First-principles data

r²SCAN run on chalcopyrite beryllium silicon nitride finished: average volume per atom = 8.3 Å3/atom [experimental value: BeSiN2 (Pna21): volume 8.36 Å³/atom (diffraction)]
r²SCAN run on Cd3STe2 [Imm2] finished: average volume per atom = 31.7 Å3/atom
HSE06 run on monoclinic TiSiO4 (titanium orthosilicate) [P21, monoclinic] finished: average volume per atom = 18.1 Å3/atom
r²SCAN run on tetragonal GaBi (gallium bismuthide) [I4/m, tetragonal], pressure: 2 GPa finished: average volume per atom = 25.1 Å3/atom
HSE06 run on infinite-layer CuSrO2, pressure: 4 GPa finished: average volume per atom = 12.8 Å3/atom
PBEsol run on tetragonal HfTa3O8 [I4/mmm, tetragonal] finished: average volume per atom = 10.3 Å3/atom
PBEsol run on orthorhombic Bi5As4Te [Immm, orthorhombic] finished: average volume per atom = 27.5 Å3/atom
OFR2 run on δ-tantalum nitride [Fm-3m, cubic], pressure: 7.5 GPa finished: average volume per atom = 10.4 Å3/atom [experimental value: TaN (P6/mmm) at ambient pressure: volume 11.28 Å³/atom (diffraction)]
r²SCAN run on orthorhombic Pb2FeTaO6 (lead iron tantalate) [Pmm2, orthorhombic], ε_[001] = +2%, uniaxial (remark: not the ground state) finished: average volume per atom = 13.3 Å3/atom
PET-MAD-S 1.6 (machine-learned potential) run on orthorhombic ordered Mg0.2Cd0.8S0.8Se0.2 [Imm2, orthorhombic] finished: average volume per atom = 25.4 Å3/atom
r2SCAN+D3(BJ) run on TiOCl [Pmmn] finished: average volume per atom = 16.0 Å3/atom [experimental value: volume 17.06 Å³/atom (diffraction)]
PBEsol run on trigonal Re3Si2Te6 [P-31c, trigonal] finished: average volume per atom = 22.6 Å3/atom
HSE06 run on rhombohedral Cd2Zr5C3 [R-3m, rhombohedral] finished: average volume per atom = 17.3 Å3/atom
PET-OMat-S (machine-learned potential) run on tetragonal MoZr2Li [P4/mmm, tetragonal] finished: average volume per atom = 19.6 Å3/atom
PBEsol run on rhombohedral CdSiF6 [R-3, rhombohedral] finished: average volume per atom = 12.5 Å3/atom
r²SCAN run on orthorhombic AlIrO4 [Pmmm, orthorhombic], 0% unlike-species pairs, Pmmm ordering finished: average volume per atom = 9.9 Å3/atom